Th3P4-type Nd₃Te₄
functional: optB88-vdW
a: 9.548 Å
experimental value: a = 9.43 Å (Th3P4 type)

NbCsB₂O₆ in Pmn2₁
functional: r2SCAN0
a: 7.534 Å
b-axis lattice constant: 3.974 Å
lattice parameter c: 9.720 Å
experimental value: a = 7.527, b = 3.988, c = 9.717 Å (diffraction, on the paper's own axes)